First-principles data

Calculations on BaAl2V2O8 (P-3, trigonal) with PBEsol+U yield a magnetic moment of 0.15 μB per atom.

As measured, SnO2 (P42/mnm) has a band gap of 3.6 eV (300 K, optical). With LDA, we obtain for SnO2 (stannic oxide) (P-3m1, trigonal) a calculated VBM–CBM gap of 1.84 eV.

With MS1, we obtain for Pt5CuP (P4/mmm, tetragonal) a mean density of states in a window of roughly ±0.2 eV centred on EF of 0.757 states/eV per atom.

Calculations on RbCoGaF6 (P312, trigonal) with r²SCAN yield a magnetic moment of 0.33 μB per atom.